At the PBE level, a (100) film of Ta2Ga3 (about 10 Å thick ({310} on the underlying cubic axes), with Al for the outermost Ga) shows a work function of 4.11 eV.

According to PBEsol, the (010) surface of NbMn (Cmmm) (6.7 Å film) has a work function of 4.44 eV.

At the r2SCAN level, the monoclinic Sn2Cd2Ni3 (001) surface (C2/m) (thickness t = 9.8 Å) shows a work function of 4.30 eV.

At the PBEsol level, the (111) surface of cubic Fe (elemental iron) (Fm-3m) (thickness t = 3.9 Å) (remark: doubtful) shows a work function of 5.20 eV. Measurements on Fe (Im-3m) find a work function of 4.3 eV (single crystal, (111) face).

At the PBEsol level, the orthorhombic Mo2WNbTa2 (010) surface (Cmm2) (thickness t = 9.2 Å) shows a work function of 4.72 eV.

At the HSEsol level, a neutral tin-on-bismuth antisite defect (Sn_Bi) in a sheet of BiSnSbTe4 (cell size N_atoms = 28) (remark: doubtful) shows a work function of 5.33 eV.

According to PBE, the orthorhombic NiCo2Si6 (100) surface (Immm) (thickness t = 7.6 Å) has a work function of 4.99 eV.

At the r2SCAN level, the rhombohedral In2PSb (11-20) surface (R-3m) (thickness t = 4.0 Å) shows a work function of 4.77 eV.

At the HSEsol level, the monoclinic Ta2As3P (010) surface (Cm) (thickness t = 10.0 Å) shows a work function of 4.71 eV.

At the PBEsol level, the orthorhombic TaTiSi4 (110) surface (F222) (thickness t = 4.2 Å) shows a work function of 3.95 eV.

At the PBE level, a film, in (001) orientation, of TiSi2 (titanium disilicide) (thickness ≈ 9 Å) shows a work function of 3.69 eV.

At the LDA level, a film, in (100) orientation, of Zr3Si2 (thickness ~11 Å, As replacing the outermost Si atoms) shows a work function of 3.46 eV.

At the LDA level, the (010) surface of Ag2CuSn (P21/m) (9.1 Å film) shows a work function of 4.86 eV.

At the PBEsol level, the (100) surface of orthorhombic SnSb (tin antimonide) (Pmna) (thickness t = 9.0 Å) shows a work function of 4.14 eV.

According to PBE, the (11-20) surface of WC-type VN (P-6m2) (4.1 Å film) has a work function of 4.00 eV. Measurements on VN (Fm-3m) find a work function of 3.56 eV.

According to r2SCAN+D3(BJ), a 2D form of trigonal Sn4S4Te3Se (P3m1) (layer number N = 1) (remark: doubtful) has a work function of 5.00 eV.

At the PBEsol level, the (001) surface of MnP-type NiSi (Pnma) (13.8 Å film) shows a work function of 4.47 eV. Experiment gives NiSi (Pnma) a work function of 4.82 eV.

At the PBEsol level, the orthorhombic MnMo (010) surface (Cmmm) (thickness t = 8.5 Å) shows a work function of 4.72 eV.

According to PBEsol, the dhcp metallic silver (0001) surface (thickness t = 4.7 Å) (remark: doubtful: the k-mesh, or the interpolation on it, may be too coarse) has a work function of 4.53 eV. In the lab, Ag (Fm-3m) shows a work function of 4.74 eV.

According to PBE+D3(BJ), a 2D form of orthorhombic LaTe3 (lanthanum tritelluride) (Cmcm) (N = 2 layers) has a work function of 4.99 eV. In experiments on LaTe3 (Cmcm), the work function is 4.7 eV (film, 20 nm, (010) face, Kelvin probe force microscopy immediately after exfoliation).

At the r2SCAN level, the (010) surface of Fe5CoNi2 (Cmm2) (9.6 Å film) shows a work function of 4.90 eV.

At the optB88-vdW level, a 2D form of monoclinic SnTaS4 (P2/m) (N = 2 layers) shows a work function of 5.92 eV.

According to LDA, the (010) surface of CuAl3 (C2/m) (9.8 Å film) has a work function of 4.30 eV.

At the r2SCAN+rVV10 level, a film, in (110) orientation, of NiRuSi2 (thickness ~8 Å, Ir replacing the outermost Ru atoms) shows a work function of 5.07 eV.

According to PBEsol, the rhombohedral Cd2SSe (11-20) surface (R-3m) (thickness t = 5.9 Å) has a work function of 5.04 eV.

At the LDA level, the rhombohedral Pb2CGe (11-20) surface (R3m) (thickness t = 6.6 Å) shows a work function of 4.21 eV.

At the rSCAN level, the hcp copper (0001) surface (thickness t = 19.1 Å) shows a work function of 4.91 eV. In the lab, Cu (Fm-3m) shows a work function of 4.8 eV (surface before alkali metal deposition).

According to PBEsol, the FeB-type titanium monoboride (001) surface (thickness t = 11.3 Å) has a work function of 3.77 eV.

At the PBE level, a film, in (010) orientation, of NiGe (nickel monogermanide) (thickness ~10 Å, Pd replacing the outermost Ni atoms) shows a work function of 4.64 eV.

At the PBEsol level, the orthorhombic AlGa2Sb3 (010) surface (Imm2) (thickness t = 6.5 Å) shows a work function of 4.84 eV.

At the PBEsol level, the orthorhombic Ta2AsP (010) surface (Imm2) (thickness t = 5.1 Å) shows a work function of 4.58 eV.

At the RPBE level, the (0001) surface of HfNi3 (P63/mmc) (8.6 Å film) shows a work function of 4.22 eV.